Relaxed structures from a DFT study of W on Si's site in ZrSiO4 (I41/amd)

They can include metastable forms and reference structures, such as a clean host or a free molecule. Learned potentials proposed many of the starting structures, and made any amorphous part.

A periodic cell (O64Si15WZr16, charge +1, net moment 1 μB), relaxed in HSE06 with forces of up to 0.11 eV/Å left:
96
Lattice="6.6226 -6.6226 5.988 6.6226 6.6226 5.988 -6.6226 -6.6226 5.988" pbc="T T T"
O -1.198 -1.614 2.64
O 1.221 -1.645 2.672
Si -0.001 -1.65 3.74
Zr 3.391 1.643 3.784
O 3.325 -2.883 4.173
O 3.34 -0.445 4.161
O -0.007 -2.871 4.81
O -0.049 -0.431 4.821
Zr 0 -4.972 5.238
Si 3.313 -1.659 5.238
O -2.1 -4.964 5.666
O 2.1 -4.979 5.666
O 4.541 -5.02 5.656
O -4.541 -4.923 5.656
O 4.548 1.649 5.677
O 2.112 1.66 5.716
O 2.089 -1.646 6.303
O 4.526 -1.633 6.315
Si -3.321 -4.97 6.736
Si 3.321 -4.973 6.736
Zr -0.008 -1.679 6.723
Zr 6.614 -1.58 6.692
Zr 6.631 4.883 6.692
Si 3.334 1.656 6.767
O 6.798 -6.264 6.995
O 6.447 -3.678 6.996
O 0.001 -6.183 7.142
O -0.001 -3.76 7.142
O 6.621 0.447 7.162
O 6.625 2.855 7.163
O -3.325 -6.193 7.804
O 3.358 -6.17 7.836
O -3.358 -3.773 7.836
O 3.326 -3.75 7.804
O 3.336 0.44 7.837
O 3.35 2.876 7.832
Zr -3.309 -8.285 8.232
Zr 3.321 -8.273 8.232
Si 0 -4.971 8.214
W 6.623 -4.971 8.232
Zr 3.309 -1.658 8.232
Si 6.623 1.651 8.25
O -1.211 -8.258 8.626
O 1.225 -8.244 8.632
O -1.225 -1.699 8.632
O 1.211 -1.685 8.627
O 7.821 -1.706 8.628
O 5.401 -1.675 8.66
O -1.204 -4.973 9.301
O 1.204 -4.97 9.301
O 7.835 1.65 9.322
O 5.411 1.652 9.322
O 7.916 -5.149 9.468
O 5.33 -4.795 9.469
Si 0.005 -8.26 9.697
Si -0.004 -1.683 9.697
Si 6.624 -1.67 9.728
Zr 9.916 1.643 9.742
Zr 3.33 1.66 9.741
Zr 3.232 -4.963 9.772
O 3.321 -9.484 10.14
O 3.284 -2.875 10.149
O 9.925 -0.459 10.14
O 3.312 -7.052 10.162
O 9.934 -2.891 10.162
O 3.298 -0.437 10.161
O 0.009 -9.483 10.747
O -0.008 -0.46 10.747
O -0.002 -7.046 10.787
O 0.003 -2.897 10.787
O 6.673 -2.89 10.808
O 6.63 -0.449 10.798
Zr 0 -11.594 11.107
Si 3.307 -8.278 11.226
Zr 0 -4.971 11.226
Si 3.311 -1.661 11.226
Si 9.939 -1.664 11.226
Zr 6.623 -4.972 11.345
O 2.075 -4.969 11.665
O 4.512 -4.98 11.705
O 2.081 -8.282 12.29
O 4.513 -8.292 12.313
O 2.097 -1.687 12.303
O 4.535 -1.674 12.291
O 8.733 -1.65 12.312
O 11.165 -1.661 12.29
Zr 6.632 -1.641 12.711
Si 3.289 -4.976 12.755
O 6.621 -6.192 13.159
O 6.625 -3.751 13.159
O 3.273 -6.196 13.82
O 3.286 -3.76 13.826
Zr 3.302 -8.292 14.22
Si 6.623 -4.971 14.22
O 5.402 -4.974 15.281
O 7.844 -4.969 15.281

A periodic cell (O64Si15WZr16, net moment 2 μB), relaxed in HSE06 with forces of up to 0.11 eV/Å left:
96
Lattice="6.6226 -6.6226 5.988 6.6226 6.6226 5.988 -6.6226 -6.6226 5.988" pbc="T T T"
O -1.211 -1.612 2.652
O 1.212 -1.612 2.653
Si 0 -1.642 3.732
Zr 3.364 1.65 3.8
O 3.308 -2.871 4.158
O 3.332 -0.441 4.167
O 0 -2.873 4.795
O -0.001 -0.445 4.835
Zr 0.001 -4.973 5.228
Si 3.314 -1.659 5.235
O -4.512 -4.973 5.633
O 4.512 -4.973 5.633
O -2.088 -4.973 5.672
O 2.088 -4.973 5.672
O 4.551 1.65 5.68
O 2.116 1.65 5.76
O 2.1 -1.66 6.309
O 4.53 -1.65 6.305
Si -3.317 -4.973 6.735
Si 3.318 -4.973 6.735
Zr 0 -1.68 6.714
Zr 6.623 -1.642 6.673
Zr 6.623 4.941 6.673
Si 3.349 1.65 6.782
O 6.623 -6.242 6.889
O 6.623 -3.704 6.889
O 0 -6.183 7.134
O 0 -3.763 7.134
O 6.623 0.435 7.163
O 6.623 2.864 7.163
O -3.348 -6.184 7.815
O 3.35 -6.183 7.816
O -3.349 -3.763 7.816
O 3.349 -3.762 7.815
O 3.362 0.428 7.843
O 3.362 2.872 7.843
Zr -3.32 -8.275 8.229
Zr 3.321 -8.275 8.228
Si 0 -4.973 8.214
Zr 3.32 -1.671 8.228
Si 6.623 1.65 8.237
W 6.623 -4.973 8.267
O -1.22 -8.231 8.613
O 1.221 -8.23 8.613
O -1.221 -1.715 8.613
O 1.221 -1.715 8.613
O 5.411 -1.712 8.641
O 7.834 -1.711 8.64
O -1.208 -4.973 9.294
O 1.209 -4.973 9.294
O 5.413 1.65 9.32
O 7.832 1.65 9.32
O 5.312 -4.971 9.552
O 7.934 -4.976 9.552
Si 0 -8.242 9.678
Si 0 -1.704 9.678
Si 6.623 -1.681 9.72
Zr 3.33 1.65 9.744
Zr 9.916 1.65 9.745
Zr 3.26 -4.973 9.787
O 3.316 -9.493 10.146
O 3.316 -0.452 10.146
O 9.93 -0.452 10.146
O 3.293 -7.064 10.155
O 3.292 -2.881 10.155
O 9.953 -2.882 10.155
O 0 -9.475 10.697
O 0.001 -0.471 10.697
O 0 -7.044 10.781
O 0 -2.902 10.781
O 6.624 -2.878 10.823
O 6.623 -0.45 10.783
Zr 0 -11.596 11.125
Si 3.31 -8.282 11.223
Zr 0 -4.973 11.23
Si 3.309 -1.664 11.223
Si 9.937 -1.663 11.223
Zr 6.623 -4.973 11.341
O 2.073 -4.973 11.668
O 4.507 -4.973 11.749
O 2.093 -8.272 12.292
O 4.523 -8.283 12.298
O 2.094 -1.673 12.293
O 4.523 -1.663 12.297
O 8.723 -1.662 12.298
O 11.153 -1.673 12.292
Zr 6.623 -1.643 12.702
Si 3.274 -4.973 12.77
O 6.623 -6.2 13.168
O 6.623 -3.745 13.168
O 3.26 -6.195 13.831
O 3.261 -3.751 13.832
Zr 3.303 -8.294 14.217
Si 6.623 -4.973 14.224
O 5.392 -4.973 15.271
O 7.854 -4.973 15.271

A periodic cell (O64Si15WZr16, charge -1, net moment 3 μB), relaxed in HSE06:
96
Lattice="6.6226 -6.6226 5.988 6.6226 6.6226 5.988 -6.6226 -6.6226 5.988" pbc="T T T"
O -1.21 -1.604 2.648
O 1.213 -1.606 2.651
Si 0 -1.634 3.729
Zr 3.301 1.649 3.817
O 3.308 -2.868 4.159
O 3.327 -0.442 4.169
O -0.001 -2.881 4.782
O -0.004 -0.475 4.867
Zr 0.001 -4.973 5.235
Si 3.314 -1.659 5.235
O -4.497 -4.969 5.603
O 4.498 -4.977 5.604
O -2.091 -4.972 5.688
O 2.092 -4.974 5.688
O 4.556 1.649 5.68
O 2.129 1.653 5.814
O 2.105 -1.665 6.311
O 4.531 -1.647 6.301
Si -3.338 -4.973 6.741
Si 3.339 -4.973 6.741
Zr 0 -1.683 6.708
Zr 6.622 -1.673 6.654
Zr 6.623 4.972 6.654
O 6.633 -6.242 6.796
O 6.614 -3.705 6.797
Si 3.375 1.65 6.8
O -0.001 -6.18 7.131
O 0.002 -3.766 7.131
O 6.624 0.431 7.167
O 6.622 2.868 7.167
O -3.367 -6.185 7.819
O 3.37 -6.183 7.822
O -3.369 -3.763 7.822
O 3.367 -3.76 7.819
O 3.39 0.424 7.856
O 3.393 2.877 7.857
Zr -3.325 -8.27 8.229
Zr 3.327 -8.269 8.229
Si 0 -4.973 8.222
W 6.622 -4.974 8.229
Zr 3.326 -1.676 8.229
Si 6.623 1.65 8.236
O -1.225 -8.205 8.601
O 1.227 -8.202 8.602
O -1.227 -1.744 8.601
O 1.226 -1.741 8.601
O 5.41 -1.718 8.639
O 7.833 -1.72 8.635
O -1.218 -4.972 9.291
O 1.218 -4.974 9.291
O 5.416 1.649 9.327
O 7.83 1.651 9.327
Si 0.001 -8.221 9.659
O 5.354 -4.962 9.662
O 7.892 -4.982 9.662
Si 0 -1.725 9.658
Si 6.623 -1.689 9.717
Zr 3.333 1.65 9.75
Zr 3.322 -4.972 9.804
Zr 9.913 1.649 9.751
O 3.318 -9.488 10.144
O 3.316 -0.455 10.147
O 9.928 -0.457 10.144
O 3.3 -7.064 10.159
O 3.297 -2.88 10.157
O 9.946 -2.882 10.159
O 0.004 -9.467 10.645
O -0.003 -0.479 10.644
O -0.001 -7.04 10.778
O 0.001 -2.906 10.778
O 6.624 -0.442 10.77
O 6.627 -2.847 10.855
Zr 0 -11.596 11.107
Si 3.309 -8.282 11.223
Zr 0 -4.973 11.223
Si 3.309 -1.664 11.223
Si 9.937 -1.664 11.223
Zr 6.623 -4.973 11.339
O 2.067 -4.972 11.668
O 4.495 -4.977 11.802
O 2.091 -8.272 12.287
O 4.516 -8.291 12.302
O 2.093 -1.677 12.289
O 4.518 -1.657 12.299
O 8.73 -1.655 12.302
O 11.155 -1.674 12.287
Zr 6.624 -1.64 12.696
Si 3.248 -4.974 12.788
O 6.623 -6.213 13.181
O 6.623 -3.733 13.181
O 3.229 -6.2 13.845
O 3.233 -3.747 13.845
Zr 3.297 -8.299 14.217
Si 6.623 -4.973 14.217
O 5.382 -4.973 15.253
O 7.864 -4.973 15.253

A periodic cell (O64Si15WZr16, charge -2, net moment 2 μB), relaxed in HSE06 with forces of up to 0.17 eV/Å left:
96
Lattice="6.6226 -6.6226 5.988 6.6226 6.6226 5.988 -6.6226 -6.6226 5.988" pbc="T T T"
O 1.271 -1.82 2.602
O -1.106 -1.418 2.635
Zr 2.934 1.559 3.648
O 0.991 0.303 3.692
Si 0.135 -1.328 3.765
O 3.416 -0.499 4.108
O 3.353 -2.919 4.197
O 0.138 -2.734 4.771
Zr 0.036 -4.863 5.21
Si 3.324 -1.665 5.223
O -4.456 -4.88 5.578
O 2.126 -4.975 5.67
O 4.558 -5.019 5.68
O -2.051 -4.944 5.653
O 4.532 1.647 5.704
O 2.063 1.677 5.67
O 2.091 -1.579 6.279
O 4.518 -1.643 6.323
Si -3.288 -4.966 6.702
Zr -0.061 -1.662 6.733
Zr 6.616 -1.625 6.687
Si 3.3 1.681 6.722
Zr 6.68 4.974 6.728
Si 3.344 -4.958 6.751
O 6.989 -6.201 6.977
O 6.606 -3.675 6.984
O 0.005 -6.162 7.133
O 0.001 -3.749 7.125
O 6.598 2.881 7.135
O 6.611 0.452 7.17
O -3.358 -6.221 7.73
O -3.36 -3.78 7.798
O 3.325 -3.725 7.799
O 3.291 0.474 7.821
O 3.315 2.902 7.804
O 3.36 -6.148 7.858
Zr -3.306 -8.316 8.212
Zr 3.391 -8.241 8.239
Si -0.044 -4.96 8.227
Zr 3.304 -1.631 8.213
Si 6.631 1.686 8.219
W 6.869 -4.934 8.397
O -1.18 -8.264 8.598
O 1.268 -8.216 8.644
O 1.23 -1.678 8.65
O 7.819 -1.639 8.635
O -1.229 -1.688 8.66
O 5.394 -1.647 8.666
O -1.264 -4.952 9.282
O 1.197 -4.946 9.287
O 5.423 1.72 9.306
O 7.851 1.673 9.299
O 5.397 -4.794 9.533
Si 0.023 -8.24 9.684
Si 0.003 -1.661 9.711
Si 6.62 -1.622 9.736
Zr 9.948 1.629 9.747
Zr 3.333 1.687 9.709
Zr 3.272 -4.943 9.786
O 3.384 -9.452 10.112
O 3.311 -2.853 10.124
O 9.877 -2.904 10.149
O 3.327 -0.416 10.147
O 3.325 -7.037 10.193
O 9.954 -0.465 10.157
O 0.004 -9.467 10.725
O 0 -0.429 10.746
O -0.014 -7.04 10.78
O 0.007 -2.866 10.794
O 6.64 -0.373 10.779
O 6.647 -2.801 10.851
O 6.077 -7.134 11.077
Zr 0.039 -11.571 11.207
Si 3.316 -8.28 11.239
Zr -0.1 -4.946 11.189
Si 9.949 -1.692 11.224
Si 3.34 -1.648 11.205
Zr 6.557 -5.045 11.3
O 2.032 -4.962 11.661
O 4.448 -4.939 11.717
O 2.057 -8.27 12.26
O 2.128 -1.715 12.263
O 4.549 -1.655 12.279
O 11.177 -1.669 12.298
O 8.758 -1.622 12.322
O 4.434 -8.435 12.403
Zr 6.654 -1.625 12.701
Si 3.231 -4.988 12.757
O 6.658 -6.201 13.243
O 6.617 -3.736 13.167
O 3.262 -6.216 13.815
O 3.289 -3.782 13.837
Zr 3.281 -8.334 14.244
Si 6.629 -4.941 14.243
O 5.404 -4.959 15.305
O 7.855 -4.914 15.302

A periodic cell (O64Si15WZr16, charge -3, net moment 1 μB), relaxed in HSE06 with forces of up to 0.34 eV/Å left:
96
Lattice="6.6226 -6.6226 5.988 6.6226 6.6226 5.988 -6.6226 -6.6226 5.988" pbc="T T T"
O 1.256 -1.825 2.602
O -1.126 -1.444 2.638
Zr 2.686 1.579 3.573
O 0.913 0.249 3.737
Si 0.107 -1.34 3.775
O 3.359 -0.487 4.097
O 3.352 -2.913 4.205
O 0.14 -2.748 4.775
Zr 0.039 -4.861 5.219
Si 3.307 -1.645 5.218
O -4.457 -4.886 5.576
O 2.135 -4.974 5.678
O 4.566 -5.013 5.675
O -2.051 -4.932 5.651
O 2.082 1.657 5.678
O 4.611 1.648 5.807
O 2.084 -1.581 6.288
O 4.511 -1.618 6.312
Si -3.289 -4.969 6.704
Zr -0.075 -1.661 6.737
Zr 6.61 -1.612 6.685
Si 3.317 1.675 6.723
Zr 6.677 4.972 6.734
Si 3.358 -4.958 6.754
O 6.978 -6.216 6.976
O 6.617 -3.658 6.978
O 0.02 -6.162 7.134
O 0.017 -3.751 7.127
O 6.631 2.886 7.149
O 6.646 0.441 7.193
O -3.332 -6.245 7.694
O 3.379 -6.154 7.85
O -3.366 -3.771 7.786
O 3.348 -3.718 7.79
O 3.287 0.472 7.835
O 3.3 2.899 7.811
Zr -3.32 -8.299 8.221
Zr 3.383 -8.243 8.241
Si -0.009 -4.962 8.236
Zr 3.299 -1.633 8.213
Si 6.644 1.687 8.223
W 6.884 -4.908 8.393
O -1.187 -8.261 8.606
O 1.265 -8.217 8.65
O 7.812 -1.636 8.643
O -1.232 -1.695 8.667
O 1.233 -1.688 8.661
O 5.388 -1.64 8.663
O -1.199 -4.945 9.308
O 1.253 -4.946 9.268
O 5.427 1.724 9.302
O 7.856 1.675 9.314
O 5.379 -4.802 9.539
Si 0.019 -8.242 9.686
Si 0.003 -1.664 9.715
Si 6.61 -1.61 9.74
Zr 9.953 1.637 9.75
Zr 3.335 1.687 9.71
Zr 3.297 -4.945 9.801
O 3.377 -9.455 10.119
O 9.841 -2.894 10.143
O 3.313 -2.848 10.125
O 3.316 -7.045 10.197
O 9.956 -0.457 10.165
O 3.328 -0.414 10.155
O -0.002 -9.471 10.722
O -0.005 -0.425 10.739
O -0.007 -7.045 10.784
O 0.014 -2.86 10.804
O 6.633 -0.356 10.774
O 6.618 -2.772 10.866
O 6.013 -7.173 11.095
Zr 0.044 -11.576 11.208
Si 3.311 -8.283 11.246
Zr 6.572 -5.054 11.235
Zr -0.099 -4.945 11.181
Si 9.937 -1.692 11.223
Si 3.338 -1.649 11.209
O 2.033 -4.962 11.667
O 4.442 -4.934 11.725
O 2.047 -8.266 12.261
O 2.122 -1.72 12.26
O 4.544 -1.658 12.284
O 11.167 -1.681 12.293
O 8.75 -1.617 12.326
O 4.416 -8.455 12.42
Zr 6.641 -1.633 12.705
Si 3.231 -4.985 12.763
O 6.628 -3.73 13.175
O 6.679 -6.222 13.258
O 3.261 -6.215 13.823
O 3.286 -3.78 13.846
Si 6.636 -4.948 14.231
Zr 3.273 -8.339 14.251
O 5.408 -4.961 15.298
O 7.855 -4.916 15.306

A periodic cell (O64Si15WZr16, charge -4), relaxed in HSE06 with forces of up to 0.10 eV/Å left:
96
Lattice="6.6226 -6.6226 5.988 6.6226 6.6226 5.988 -6.6226 -6.6226 5.988" pbc="T T T"
O 1.24 -1.653 2.616
O -1.16 -1.39 2.598
Si 0.172 -0.615 3.361
Zr 3.071 1.617 3.699
O 3.25 -0.52 4.117
O 3.316 -2.938 4.171
O -0.096 -3.001 5
O -0.066 -0.531 4.971
Si 3.264 -1.703 5.214
Zr -0.007 -4.888 5.259
O -2.087 -5.169 5.545
O 4.501 -5.042 5.645
O 2.093 -5.023 5.664
O -4.477 -4.868 5.656
O 4.491 1.622 5.708
O 2.037 1.656 5.651
O 2.073 -1.694 6.306
O 4.48 -1.634 6.287
Si -3.214 -4.975 6.689
Si 3.306 -4.987 6.736
Zr -0.069 -1.799 6.657
Zr 6.576 -1.722 6.691
Si 3.252 1.65 6.724
Zr 6.623 4.952 6.676
O 6.758 -6.209 6.973
O 6.437 -3.687 6.956
O 6.567 0.452 7.132
O -0.021 -6.254 7.182
O 6.585 2.886 7.156
O 0.024 -3.836 7.27
O -2.756 -3.732 7.585
O -3.321 -6.208 7.738
O 3.308 -6.184 7.826
O 3.264 -3.752 7.775
O 3.23 0.432 7.805
O 3.283 2.874 7.799
Zr -3.344 -8.302 8.211
Zr 3.396 -8.266 8.236
Zr 3.256 -1.679 8.202
Si 6.591 1.66 8.216
Si -0.047 -5.07 8.291
W 6.939 -5.017 8.511
O -1.223 -8.27 8.614
O 1.241 -8.263 8.628
O 8.426 -3.897 8.618
O -1.27 -1.688 8.633
O 1.194 -1.722 8.639
O 7.765 -1.475 8.611
O 5.34 -1.685 8.664
O 5.354 1.639 9.246
O 1.187 -5.048 9.342
O 7.803 1.647 9.298
O -1.25 -5.118 9.367
O 5.256 -4.772 9.464
Si 0.004 -8.274 9.672
Si -0.046 -1.695 9.678
Si 6.588 -1.651 9.709
Zr 3.307 1.637 9.716
Zr 9.897 1.588 9.734
Zr 3.285 -4.973 9.774
O 3.391 -9.496 10.124
O 3.245 -2.888 10.136
O 3.255 -0.466 10.124
O 3.26 -7.079 10.156
O 10.009 -2.892 10.172
O 9.906 -0.471 10.158
O -0.019 -9.514 10.687
O -0.02 -0.473 10.736
O -0.001 -7.104 10.799
O -0.041 -2.907 10.77
O 6.674 -2.897 10.759
O 6.58 -0.479 10.816
Zr -0.011 -11.571 11.248
Si 3.306 -8.298 11.219
Zr -0.096 -5.008 11.222
Si 3.297 -1.677 11.198
Si 9.939 -1.68 11.219
Zr 6.475 -5.044 11.29
O 1.996 -4.985 11.689
O 4.401 -5.007 11.733
O 2.067 -8.404 12.266
O 4.469 -8.173 12.314
O 2.091 -1.702 12.267
O 4.516 -1.716 12.262
O 8.733 -1.677 12.301
O 11.15 -1.664 12.296
Zr 6.634 -1.674 12.682
Si 3.188 -5.029 12.78
O 6.613 -6.227 13.207
O 6.597 -3.75 13.188
O 3.205 -6.246 13.838
O 3.238 -3.791 13.826
Zr 3.231 -8.473 14.203
Si 6.599 -4.996 14.237
O 5.367 -4.988 15.294
O 7.824 -4.967 15.307

A periodic cell (O64Si15WZr16, charge -2), relaxed in HSE06 with forces of up to 0.25 eV/Å left:
96
Lattice="6.6226 -6.6226 5.988 6.6226 6.6226 5.988 -6.6226 -6.6226 5.988" pbc="T T T"
O 1.264 -1.844 2.612
O -1.127 -1.471 2.642
Zr 2.783 1.586 3.584
O 0.927 0.302 3.664
Si 0.115 -1.37 3.763
O 3.369 -0.478 4.102
O 3.364 -2.906 4.196
O 0.137 -2.763 4.776
Zr 0.039 -4.865 5.225
Si 3.322 -1.646 5.218
O -4.48 -4.92 5.584
O -2.063 -4.935 5.642
O 2.085 1.663 5.648
O 2.153 -4.973 5.667
O 4.604 -4.978 5.705
O 4.592 1.649 5.775
O 2.096 -1.589 6.285
O 4.527 -1.632 6.314
Si -3.293 -4.966 6.698
Zr -0.062 -1.659 6.733
Zr 6.622 -1.552 6.696
Si 3.309 1.675 6.714
Zr 6.668 4.927 6.734
Si 3.364 -4.956 6.754
O 6.896 -6.256 7.05
O 0.008 -6.166 7.14
O 0.005 -3.752 7.129
O 6.796 -3.612 7.081
O 6.624 2.879 7.143
O 6.643 0.458 7.184
O -3.348 -6.226 7.713
O 3.371 -6.157 7.846
O -3.353 -3.765 7.78
O 3.341 -3.724 7.803
O 3.285 0.47 7.823
O 3.296 2.896 7.805
Zr -3.313 -8.305 8.217
Zr 3.375 -8.251 8.239
Si -0.036 -4.963 8.233
Zr 3.301 -1.631 8.213
Si 6.645 1.693 8.232
W 6.85 -4.919 8.339
O -1.189 -8.277 8.614
O 1.257 -8.242 8.658
O -1.227 -1.679 8.667
O 1.235 -1.683 8.657
O 5.402 -1.631 8.652
O 7.827 -1.598 8.654
O -1.239 -4.948 9.299
O 1.217 -4.948 9.28
O 5.426 1.72 9.301
O 7.861 1.674 9.311
O 5.382 -4.821 9.505
Si 0.013 -8.263 9.698
Si 0.008 -1.655 9.713
Si 6.616 -1.593 9.74
Zr 9.954 1.643 9.741
Zr 3.337 1.682 9.701
Zr 3.273 -4.946 9.789
O 3.363 -9.463 10.126
O 3.316 -2.85 10.126
O 9.842 -2.894 10.135
O 3.329 -0.417 10.147
O 3.323 -7.046 10.182
O 9.974 -0.451 10.17
O -0.016 -9.481 10.76
O -0.011 -7.048 10.782
O 0.009 -2.858 10.797
O 6.621 -2.781 10.838
O 0.015 -0.42 10.752
O 6.628 -0.354 10.787
O 6.074 -7.167 11.069
Zr 0.051 -11.587 11.168
Si 3.314 -8.277 11.241
Zr 6.573 -5.048 11.208
Zr -0.103 -4.943 11.174
Si 9.937 -1.691 11.222
Si 3.335 -1.647 11.209
O 2.032 -4.962 11.662
O 4.447 -4.945 11.702
O 2.056 -8.242 12.263
O 2.117 -1.707 12.263
O 4.541 -1.653 12.287
O 11.168 -1.69 12.291
O 8.746 -1.618 12.321
O 4.43 -8.429 12.406
Zr 6.641 -1.638 12.704
Si 3.241 -4.983 12.75
O 6.677 -6.216 13.236
O 6.622 -3.735 13.154
O 3.271 -6.205 13.82
O 3.296 -3.777 13.834
Zr 3.287 -8.319 14.244
Si 6.635 -4.948 14.214
O 5.417 -4.963 15.299
O 7.85 -4.914 15.298

A periodic cell (O64Si15WZr16, charge -4, net moment 2 μB), relaxed in HSE06:
96
Lattice="6.6226 -6.6226 5.988 6.6226 6.6226 5.988 -6.6226 -6.6226 5.988" pbc="T T T"
O 1.24 -1.643 2.614
O -1.18 -1.405 2.615
Si 0.139 -0.644 3.351
Zr 3.187 1.636 3.754
O 3.256 -0.494 4.137
O 3.304 -2.915 4.152
O -0.125 -2.994 4.997
O -0.063 -0.513 4.96
Si 3.264 -1.697 5.215
Zr -0.021 -4.883 5.257
O -2.104 -5.201 5.547
O 4.473 -5 5.622
O 2.062 1.673 5.646
O 2.077 -5.006 5.66
O -4.495 -4.892 5.683
O 4.5 1.628 5.707
O 2.071 -1.701 6.303
O 4.481 -1.643 6.287
Zr -0.077 -1.789 6.644
Si -3.22 -4.97 6.704
Si 3.293 -4.989 6.73
Zr 6.575 -1.718 6.699
Si 3.263 1.652 6.735
Zr 6.603 4.991 6.656
O 6.541 -6.217 6.935
O 6.463 -3.685 6.986
O 6.576 0.456 7.142
O 6.579 2.892 7.149
O -0.031 -6.247 7.188
O 0.05 -3.83 7.267
O -2.679 -3.713 7.536
O -3.328 -6.187 7.782
O 3.266 -6.204 7.796
O 3.285 -3.767 7.791
O 3.236 0.429 7.802
O 3.284 2.872 7.808
Zr -3.349 -8.299 8.211
Zr 3.377 -8.269 8.239
Zr 3.256 -1.685 8.2
Si 6.586 1.675 8.218
Si -0.032 -5.059 8.29
W 7.027 -4.994 8.504
O -1.233 -8.262 8.626
O 1.227 -8.272 8.631
O 8.548 -3.907 8.592
O -1.263 -1.688 8.617
O 1.203 -1.738 8.632
O 7.766 -1.516 8.626
O 5.337 -1.673 8.659
O 5.347 1.643 9.247
O 7.797 1.665 9.299
O -1.238 -5.099 9.373
O 1.191 -5.048 9.35
O 5.263 -5.012 9.424
Si -0.004 -8.276 9.684
Si -0.041 -1.704 9.663
Si 6.576 -1.653 9.715
Zr 3.298 1.63 9.727
Zr 9.888 1.595 9.727
Zr 3.309 -4.988 9.765
O 3.378 -9.508 10.138
O 3.224 -7.091 10.148
O 3.278 -2.896 10.142
O 3.245 -0.475 10.114
O 10.055 -2.89 10.185
O 9.897 -0.466 10.163
O -0.033 -9.511 10.706
O -0.01 -0.474 10.705
O -0.003 -7.098 10.804
O -0.044 -2.906 10.763
O 6.605 -2.876 10.795
O 6.584 -0.467 10.811
Si 3.295 -8.299 11.22
Zr -0.058 -4.998 11.237
Si 3.294 -1.677 11.199
Si 9.933 -1.672 11.224
Zr -0.039 -11.586 11.252
Zr 6.506 -5.012 11.281
O 2.015 -4.99 11.692
O 4.425 -5.004 11.725
O 2.062 -8.414 12.276
O 4.463 -8.139 12.304
O 2.083 -1.684 12.263
O 4.502 -1.691 12.278
O 8.714 -1.696 12.289
O 11.132 -1.668 12.306
Zr 6.62 -1.667 12.689
Si 3.213 -5.03 12.776
O 6.636 -6.22 13.199
O 6.6 -3.747 13.19
O 3.208 -6.243 13.84
O 3.249 -3.785 13.817
Zr 3.235 -8.495 14.194
Si 6.604 -4.995 14.238
O 5.366 -4.99 15.288
O 7.826 -4.964 15.312

A periodic cell (O64Si15WZr16, charge -4), relaxed in HSE06:
96
Lattice="6.6226 -6.6226 5.988 6.6226 6.6226 5.988 -6.6226 -6.6226 5.988" pbc="T T T"
O 1.241 -1.651 2.612
O -1.159 -1.383 2.597
Si 0.175 -0.613 3.362
Zr 3.067 1.61 3.719
O 3.249 -0.523 4.121
O 3.313 -2.938 4.168
O -0.115 -3.005 5.006
O -0.054 -0.53 4.972
Si 3.263 -1.707 5.216
Zr -0.01 -4.889 5.26
O -2.089 -5.187 5.542
O 4.5 -5.037 5.648
O 2.092 -5.02 5.663
O -4.477 -4.875 5.653
O 4.49 1.621 5.71
O 2.034 1.655 5.659
O 2.07 -1.701 6.307
O 4.479 -1.64 6.288
Si -3.214 -4.972 6.687
Si 3.304 -4.987 6.736
Zr -0.074 -1.8 6.659
Zr 6.575 -1.72 6.687
Si 3.253 1.648 6.729
Zr 6.623 4.95 6.674
O 6.759 -6.208 6.975
O 6.443 -3.684 6.956
O 6.568 0.452 7.133
O -0.022 -6.256 7.184
O 6.583 2.887 7.157
O 0.032 -3.837 7.269
O -2.746 -3.704 7.54
O -3.315 -6.196 7.747
O 3.307 -6.188 7.822
O 3.263 -3.755 7.781
O 3.229 0.429 7.806
O 3.284 2.872 7.803
Zr -3.34 -8.299 8.212
Zr 3.395 -8.268 8.237
Zr 3.253 -1.681 8.201
Si 6.59 1.66 8.218
Si -0.047 -5.069 8.291
W 6.944 -5.012 8.511
O -1.224 -8.271 8.614
O 1.24 -8.265 8.628
O 8.45 -3.909 8.6
O -1.272 -1.69 8.634
O 1.195 -1.722 8.643
O 7.765 -1.484 8.609
O 5.341 -1.685 8.663
O 5.352 1.636 9.246
O 1.185 -5.05 9.346
O 7.801 1.65 9.301
O -1.252 -5.106 9.365
O 5.256 -4.775 9.464
Si 0.004 -8.274 9.672
Si -0.047 -1.695 9.679
Si 6.588 -1.654 9.709
Zr 3.306 1.635 9.717
Zr 9.895 1.588 9.734
Zr 3.286 -4.973 9.773
O 3.397 -9.497 10.13
O 3.256 -7.08 10.148
O 3.246 -2.89 10.138
O 3.253 -0.47 10.12
O 10.008 -2.893 10.169
O 9.906 -0.469 10.165
O -0.019 -9.513 10.688
O -0.024 -0.472 10.738
O -0.006 -7.101 10.796
O -0.04 -2.907 10.771
O 6.676 -2.904 10.753
O 6.585 -0.484 10.818
Zr -0.011 -11.569 11.246
Si 3.307 -8.293 11.219
Zr -0.096 -5.007 11.222
Si 3.297 -1.678 11.198
Si 9.939 -1.682 11.219
Zr 6.473 -5.044 11.296
O 1.995 -4.985 11.689
O 4.4 -5.01 11.733
O 2.066 -8.399 12.263
O 4.471 -8.14 12.309
O 2.092 -1.695 12.269
O 4.517 -1.714 12.262
O 8.733 -1.684 12.301
O 11.149 -1.668 12.298
Zr 6.636 -1.673 12.684
Si 3.186 -5.028 12.781
O 6.612 -6.228 13.21
O 6.594 -3.749 13.188
O 3.201 -6.243 13.842
O 3.237 -3.787 13.824
Zr 3.231 -8.475 14.196
Si 6.597 -4.995 14.238
O 5.366 -4.987 15.294
O 7.824 -4.966 15.307
